Simulation summary

formula, space group, case, method, remark, volume per atom [A^3/atom], observed
BaTiO3, Amm2, at 5 GPa, rigid-ion Morse (force field), doubtful, 12.5, BaTiO3 (Amm2) at ambient pressure: volume 12.85 Å³/atom (diffraction)
ZrTiO4, P21212, -, SevenNet-l3i5 (machine-learned potential), -, 11.8, -
wurtzite indium monoantimonide, -, at 0.5 GPa, DFT-PBE, -, 36.0, InSb (F-43m) at ambient pressure: volume 33.85 Å³/atom (diffraction)
B1 calcium monoselenide, -, -, DFT-PBEsol, -, 25.4, -
CoFe, Amm2, -, DFT-PBEsol, -, 10.9, CoFe (Pm-3m): volume 11.66 Å³/atom (diffraction)
In3AlSb3As, R3m, -, PET-MAD-S 1.6 (machine-learned potential), -, 31.7, -
TaW, Cmme, biaxially strained by +0.5% in the (100) plane, PET-OMAD-S (machine-learned potential), -, 16.7, -
barium magnesium tetrafluoride (BaMgF4), R-3m, -, DFT-PBEsol, -, 14.7, "BaMgF4 (Cmc21): volume 14.50 Å³/atom (200 K, diffraction)"
LiSbO2, P4mm, +1.6% uniaxial strain along [110], vdW-DF-cx, doubtful: it relaxed to a cell whose proportions differ from the given one's by over 8%, 14.1, -
SnWO5, Amm2, -, DFT-r2SCAN, -, 13.9, -
HfTaS2Se2, P3m1, -, PBE+D3(BJ), -, 21.3, -
HfReS3Se, P3m1, -, PBE+D3(BJ), -, 19.9, -
CuAu2In3, P3m1, -, DFT-PBEsol, -, 20.4, -
body-centered cubic gold, -, -, AM05, -, 17.0, "Au (Fm-3m): volume 16.88 Å³/atom (293 K, diffraction)"
HfZrCuP, P21/m, -, MACE-MPA-0 (machine-learned potential), -, 16.7, -
Ti3W2VN6, Amm2, at 2 GPa, PET-OMat-S (machine-learned potential), -, 9.6, -